ScFeB4 [Pbam], pH: 7 by a Pourbaix diagram (r2SCAN, with tabulated energies of ions and oxides) => Gibbs free energy relative to the stable Pourbaix phases at 1.23 V and pH 7 6.05 eV per atom, atomic fraction lost to dissolution or gas evolution at pH 7 and 1.23 V (excluding O and H) 67 %, Pilling–Bedworth ratio for the O-containing solids formed at pH 7 and 1.23 V 1.1
Ag3BiSe4 [C2/m], (021) slab by r2SCAN+rVV10 => electron work function 5.12 eV
Ga4BiAs3 [P-43m] by HSE06+D3 => E_f -0.26 eV per atom
Li3FeAl2O6 [C2/m] by HSE06 hybrid DFT => calculated band gap E_g 3.83 eV